First-principles data

Sr$_3$In$_2$Sn$_9$ (Immm, no. 71) was studied in r2SCAN, where its optical reflectivity R at 450 nm equals 67 %, its optical reflectivity R at 550 nm equals 68 %, its optical reflectivity R at 633 nm equals 67 % and its optical reflectivity R at 650 nm equals 68 %.
GdCuTeS (P2$_1$/c, no. 14) was studied in r2SCAN, where its abs(C$_Q$) for S equals 4.98 MHz and its max. NQR freq. (S) equals 2.63 MHz.
Within r²SCAN+U, YFeO3 (P63cm) is found to have an atomic volume of 12.5 Å³/atom. In experiments on YFeO3 (Pnma), the volume is 11.19 Å³/atom (diffraction).
RuSi64 (P-43m) was studied in r2SCAN, where its K/G equals 1.47, its longitudinal sound velocity equals 8.73 km/s, its shear sound velocity equals 5.21 km/s, its average sound speed v$_{avg}$ equals 5.77 km/s, its Debye temperature equals 634 K and its amorphous limit of the lattice thermal conductivity equals 1.5 W m-1 K-1.
ZnInGaS$_4$ (I-4, no. 82) was studied in r2SCAN, where its elastic stiffness constant C$_{16}$ equals -0.9 GPa.
Within r2SCAN, Fe4CuZn4 (I4/mmm) is found to have an unscreened Drude ħω_p of 6.51 eV, a minimum unscreened plasma energy over polarizations of 6.29 eV, a lowest plasmon excitation energy of 14.37 eV, a plasmonic quality factor −ε$_1$/ε$_2$ at 633 nm of 0.41, a solar absorptance of an opaque sample of 34 % and a daylight transmittance of a 10 nm film of 31 %.
Within r²SCAN+rVV10, CsRbAuI (R3m, no. 160) is found to have an energy spacing of the two uppermost valence bands of 0.53 eV.
YPd$_5$Al$_2$ (I4/mmm, no. 139) was studied in r2SCAN, where its reflectance dip wavelength equals 580 nm and its R at the reflectance dip equals 45 %.
Within r2SCAN, La$_6$FeAu$_2$ (P2$_1$/c, no. 14) is found to have an electronic DOS at the Fermi energy of 1.03 per eV per atom.
SrMnC (P4/nmm, no. 129) was studied in r²SCAN+rVV10, where its average Bader volume of Sr equals 25.3 Å^3, its average Bader volume of Mn equals 9.9 Å^3 and its average Bader volume of C equals 17.4 Å^3.
Ti$_5$Al$_2$C$_2$N (R-3m, no. 166) was studied in r2SCAN, where its rigidity modulus equals 132 GPa, its Young's modulus (Y) equals 313 GPa, its negative ratio of transverse to axial strain equals 0.19, its calculated density equals 4.28 g/cm3, its bulk modulus equals 166 GPa and its universal elastic anisotropy (A$_U$) equals 0.03.
Cs$_2$CuNi$_3$F$_{12}$ (R-3m, no. 166) was studied in r²SCAN+U, where its ΔE$_f$ equals -2.32 eV atom⁻¹.